When Li3Ga [Fm-3m] is calculated with r²SCAN, the density is 2.396 g/cm³.
When LuInSn2 [P4/nmm] is calculated with r²SCAN, the density is 8.903 g/cm³, the mean nearest-neighbour distance is 3.121 Å, the a is 4.405 Å, the cell length c is 10.13 Å and the average In-site bond length (12 nearest neighbors) is 3.259 Å.
We ran r²SCAN on wolframite NiWO4 and found that its density is 7.968 g/cm³, its mean nearest-neighbour distance is 1.883 Å, its a is 4.586 Å, its b lattice parameter is 5.663 Å, its cell length c is 4.920 Å and its conventional-cell β is 90.06 degrees. Experimentally, NiWO4 (P2/c) has a = 4.599, b = 5.664, c = 4.91 Å (powder X-ray diffraction, on the paper's own axes).
When IrTaO4 [P2/c] is calculated with r²SCAN, the density is 10.85 g/cm³, the mean nearest-neighbour distance is 1.969 Å, the a is 4.483 Å, the b lattice parameter is 5.759 Å, the cell length c is 5.182 Å and the conventional-cell β is 90.26 degrees.
When HfSn2PtTe8 [P2/m] is calculated with r2SCAN+D3(BJ), the density is 7.261 g/cm³, the mean nearest-neighbour distance is 2.795 Å, the a is 6.491 Å, the b lattice parameter is 7.990 Å, the cell length c is 7.194 Å and the conventional-cell β is 90.20 degrees.
When CrTi2HfN4 [R3m] is calculated with GGA-PBEsol, the density is 8.258 g/cm³, the mean nearest-neighbour distance is 2.109 Å, the a is 3.043 Å, the cell length c is 28.75 Å and the average Hf-site bond length (6 nearest neighbors) is 2.187 Å.
When Li3AuTe2 [I4132] is calculated with r²SCAN, the density is 5.615 g/cm³, the mean nearest-neighbour distance is 2.725 Å, the a is 10.38 Å and the average Li-site bond length (10 nearest neighbors) is 3.068 Å.
When Ba6AlSbP [P-6] is calculated with r²SCAN, the density is 4.594 g/cm³, the mean nearest-neighbour distance is 3.433 Å, the a is 8.857 Å, the cell length c is 5.339 Å and the average P-site bond length (9 nearest neighbors) is 3.545 Å.
We ran r²SCAN on Cs3AgGe4 [Pmmn] and found that its density is 4.468 g/cm³, its mean nearest-neighbour distance is 2.962 Å, its a is 7.222 Å, its b lattice parameter is 13.08 Å, its cell length c is 6.271 Å and its average Ag-site bond length (4 nearest neighbors) is 2.671 Å.
We ran r²SCAN on WC2 [R-3m] and found that its density is 13.46 g/cm³, its mean nearest-neighbour distance is 1.881 Å, its a is 2.727 Å, its cell length c is 11.95 Å and its average C-site bond length (3 nearest neighbors) is 1.679 Å.
When CrPd2Ag6 [C2/m] is calculated with GGA-PBEsol, the density is 10.59 g/cm³, the mean nearest-neighbour distance is 2.778 Å, the a is 12.19 Å, the b lattice parameter is 3.936 Å, the cell length c is 6.292 Å and the conventional-cell β is 108.7 degrees.
We ran r²SCAN on Ba2MnB2O6 [C2/m] (spins alternating (010) planes) and found that its density is 5.216 g/cm³ and its mean nearest-neighbour distance is 1.705 Å.
When AgNaMnTe2 [F222] is calculated with GGA-PBEsol, the density is 5.602 g/cm³, the mean nearest-neighbour distance is 2.912 Å, the a is 5.985 Å, the b lattice parameter is 5.989 Å, the cell length c is 14.59 Å and the average Na-site bond length (8 nearest neighbors) is 3.536 Å.
We ran r²SCAN on CoNiV2Sb4 [P-31m] and found that its density is 8.066 g/cm³, its mean nearest-neighbour distance is 2.581 Å, its a is 6.493 Å and its cell length c is 11.95 Å.
When LaIrGa2 [Cmcm] is calculated with r²SCAN, the density is 9.338 g/cm³, the mean nearest-neighbour distance is 2.696 Å, the a is 4.340 Å, the b lattice parameter is 18.10 Å, the cell length c is 4.260 Å and the average first-shell bond length around the Ga site is 2.530 Å.
We ran r²SCAN on LaPd4Ag [F-43m] and found that its density is 10.12 g/cm³, its mean nearest-neighbour distance is 2.838 Å, its a is 7.613 Å and its average Pd-site bond length (6 nearest neighbors) is 2.692 Å.
When Cd2WMoN4 [P-6m2] is calculated with r²SCAN, the density is 10.21 g/cm³, the mean nearest-neighbour distance is 2.200 Å, the a is 2.973 Å, the cell length c is 11.91 Å and the average Cd-site bond length (6 nearest neighbors) is 2.434 Å.
When Li2CuCl3 [I4/mmm] is calculated with HSE, the density is 3.006 g/cm³, the mean nearest-neighbour distance is 2.563 Å, the a is 3.626 Å, the cell length c is 15.44 Å and the average Li-site bond length (6 nearest neighbors) is 2.566 Å.
When In2Al4N5Sb [P3m1] is calculated with r²SCAN, the density is 4.935 g/cm³, the mean nearest-neighbour distance is 1.992 Å, the a is 3.235 Å, the cell length c is 19.66 Å and the average Sb-site bond length (4 nearest neighbors) is 3.141 Å.
We ran r²SCAN on Cs4RbAuO2S [P4/mmm] and found that its density is 4.511 g/cm³, its mean nearest-neighbour distance is 2.697 Å, its a is 5.876 Å, its cell length c is 9.361 Å and its average S-site bond length (12 nearest neighbors) is 3.888 Å.
We ran r²SCAN on Ta2VCo3 [P63/mmc] and found that its density is 12.62 g/cm³, its mean nearest-neighbour distance is 2.485 Å, its a is 4.865 Å, its cell length c is 7.571 Å and its average Co-site bond length (12 nearest neighbors) is 2.602 Å.
When Pd2Te [P63/mmc] is calculated with r²SCAN, the density is 9.651 g/cm³, the mean nearest-neighbour distance is 2.696 Å, the a is 3.954 Å, the cell length c is 8.654 Å and the average Pd-site bond length (7 nearest neighbors) is 2.726 Å.
When TiNi3 [P63/mmc] is calculated with r²SCAN, the density is 8.143 g/cm³, the mean nearest-neighbour distance is 2.471 Å, the a is 5.056 Å, the cell length c is 4.126 Å and the shortest Ni nearest-neighbor distance is 2.452 Å.
When Cs3BiAs6Se12 [P-3] is calculated with HSE, the density is 4.330 g/cm³, the mean nearest-neighbour distance is 2.595 Å, the a is 10.07 Å, the cell length c is 8.759 Å and the average first-shell bond length around the Cs site is 3.998 Å.
We ran rev-vdW-DF2 on VSnSe4 [C2/m] and found that its density is 5.836 g/cm³, its mean nearest-neighbour distance is 2.547 Å, its a is 13.09 Å, its b lattice parameter is 3.579 Å, its cell length c is 6.736 Å and its conventional-cell β is 118.9 degrees.
When Ti2IrPtNi2Tl2 [P-4m2] is calculated with r²SCAN, the density is 13.35 g/cm³, the mean nearest-neighbour distance is 2.723 Å, the a is 4.619 Å, the cell length c is 5.885 Å and the average Tl-site bond length (8 nearest neighbors) is 2.738 Å.
We ran r²SCAN on KZr3O6 [Cm] and found that its density is 5.022 g/cm³, its mean nearest-neighbour distance is 2.142 Å, its a is 14.23 Å, its b lattice parameter is 3.249 Å, its cell length c is 5.846 Å and its conventional-cell β is 91.02 degrees.
When Ru4Cu [Immm] is calculated with r²SCAN, the density is 11.70 g/cm³, the mean nearest-neighbour distance is 2.593 Å, the a is 2.692 Å, the b lattice parameter is 3.726 Å, the cell length c is 13.24 Å and the average Cu-site bond length (12 nearest neighbors) is 2.651 Å.
When ordered Mo3As0.75P0.25 [Fm-3] is calculated with r²SCAN, the density is 9.800 g/cm³, the mean nearest-neighbour distance is 2.526 Å, the a is 9.843 Å and the average Mo-site bond length (14 nearest neighbors) is 2.860 Å.
When CaAg2TiSSe3 [P1] is calculated with GGA-PBEsol, the density is 4.971 g/cm³, the mean nearest-neighbour distance is 2.437 Å, the a is 5.954 Å, the b lattice parameter is 5.958 Å, the cell length c is 6.686 Å and the average Ti-site bond length (4 nearest neighbors) is 2.384 Å.
When C15 NbCo2 (under uniaxial strain of +1.5% in the [001] direction) is calculated with r²SCAN, the density is 9.382 g/cm³, the mean nearest-neighbour distance is 2.484 Å, the d_min(Co–first shell) is 2.347 Å, the maximum first-shell Co–neighbour separation r_max is 2.371 Å and the mean transverse strain ε_trans is -0.464 %.
We ran r²SCAN on Cu2PtNiAl4 [Fmm2] and found that its density is 7.818 g/cm³, its mean nearest-neighbour distance is 2.518 Å, its a is 5.912 Å, its b lattice parameter is 11.85 Å and its cell length c is 11.85 Å.